Simulation summary

PtPdSi2 in Pmn21
functional: LAK
density of electronic states g(E) within roughly 0.4 eV on either side of the Fermi level: 0.262 states/eV per atom

Al2 Ge1 O7 Si1(010) surface in Cm, 3.9 Å film
functional: GGA-PBEsol
surface energy γ: 2.2 J/m^2

Cl2 Cs1 Li1 in P4/nmm
functional: SevenNet-0 (machine-learned potential)
average volume per atom: 29 A^3/atom

Cl2 Pb1 in Fm-3m, point defect $\mathrm{V_{Cl}}^{×}$, 24-atom cell, Cl-rich
functional: r2SCAN meta-GGA
energy of formation: 3.6 eV

orthorhombic W$_{2}$C(010) surface, 12.1 Å film
functional: GGA-PBE
remark: doubtful: it includes the strain energy of another functional's geometry
surface energy γ: 3.1 J/m^2

hexagonal diamond Si(0001) surface in P6$_{3}$/mmc, 9.5 Å film, hydrogen-capped
functional: GGA-PBEsol
E$_{vac}$ − E$_{VBM}$: 4.6 eV

Ge1 Mg1 O3(001) surface in C2/m, 11.8 Å film
functional: GGA-PBE
mean nearest-neighbour distance: 1.885 Å
extent of the slab's atomic coordinates along the surface normal: 10.32 Å
min. internuclear distance: 1.813 Å

Ba1 O6 Sr1 Ti2 in Fm-3m
functional: MS2
average volume per atom: 12 A^3/atom

Cr1 Li1 Ru2 in Fm-3m
functional: MACE-MPA-0 (machine-learned potential)
average volume per atom: 12 A^3/atom

B2 Nb1 Ta1 in Amm2
functional: GGA-PBEsol
density of electronic states g(E) within roughly 0.2 eV on either side of the Fermi level: 0.221 states/eV per atom
mean Fermi velocity ⟨v$_{F}$⟩: 6.093 10⁵ m/s
modulus of rigidity (Hill average): 222.2 GPa
polycrystalline Young's modulus (Hill): 531.5 GPa
Hill-averaged Poisson ratio: 0.196
v$_{L}$ (polycrystal): 7.307 km/s

NbW2Mo2 in Fmm2, (010) surface, 6.7 Å film
functional: AM05
work function φ: 4.4 eV

N1 Nb1 O1 in I4$_{1}$md
functional: GGA-PBE
average volume per atom: 13 A^3/atom
lab value: N1 Nb1 O1 (P21/c): volume = 10.65 Å³/atom (diffraction)

Mg2 Si1, (111)-oriented film, about 15 Å thick, with Be for the outermost Mg
functional: DFT-LDA
CBM depth below vacuum: 4.7 eV

Pb1 Se4 Sn3 in Pm-3m
functional: GGA-PBEsol
compression modulus: 57 GPa

Cr1 Mo3 in Fm-3m
functional: GGA-PBE
compression modulus: 255 GPa

Mo1 N2 W1(11-20) surface in P3m1, 4.4 Å film
functional: GGA-PBEsol
mean nearest-neighbour distance: 1.954 Å
extent of the slab's atomic coordinates along the surface normal: 3.161 Å
min. internuclear distance: 1.909 Å

NbMo3S7Se in P3m1, neutral Mo vacancy (site 1 of 3), 36-atom cell
functional: GFN1-xTB (tight binding)
remark: doubtful: it relaxed to a cell whose proportions differ from the given one's by over 8%
density of electronic states g(E) within roughly 0.4 eV on either side of the Fermi level: 0.436 states/eV per atom

Na1 O8 V3 in P2$_{1}$/m, point defect $\mathrm{Vac_{O}}^{×}$ (site 6 of 8), 48-atom cell, from the pure elements
functional: r2SCAN meta-GGA
remark: doubtful: it includes the strain energy of another functional's geometry
energy of formation: 2.8 eV

Pt2 S1 Se3 in P2/m, 2D sheet, 1 layer
functional: PBE+D3(BJ)
E$_{vac}$ − E$_{VBM}$: 4.8 eV

Bi4 Br1 Cl3 O4 in Amm2, 2D sheet, 1 layer
functional: r2SCAN+D4
E$_{vac}$ − E$_{VBM}$: 7.7 eV

Si4GeC3 in P3m1
functional: r2SCAN meta-GGA
heat of formation: 0.0 eV atom⁻¹

Br1 Cl1 Ti1(100) surface in P4/nmm, 6.9 Å film
functional: DFT-LDA
surface energy γ: 0.4 J/m^2

Ge1 Si1 Sn1 in P3m1, point defect $\mathrm{V_{Si}}^{×}$ (next to 3 Si and 1 Sn), 24-atom cell
functional: r2SCAN meta-GGA
mean outward displacement of first-shell atoms from the defect site: -0.476 Å
largest displacement of a host atom: 2.019 Å

Al2 As1 In2 Sb3 in Amm2
functional: PBE+D3(BJ)
highest Γ-point phonon frequency of the simulation cell: 327.8 1/cm